HSE predicts that rhombohedral Zn2SnGeO6 (R3, #146) has a calculated Eg of 3.3 eV.

DFT-LDA predicts that hexagonal titanium silver sulfide (Ti3AgS3) (P6_3/mmc, #194) has a calculated Eg of 0.0 eV.

Experiment gives bulk SnO2 (rutile, P42/mnm) a band gap of 3.8 eV (powder, UV-vis-NIR diffuse reflectance). revPBE gives the (100) surface of rutile SnO2 (film thickness 11.9 Å) a calculated Eg of 1.6 eV.

revPBE gives the (11-20) surface of GeSi3C3Sn (P3m1) (5.0 Å film) a calculated Eg of 0.0 eV.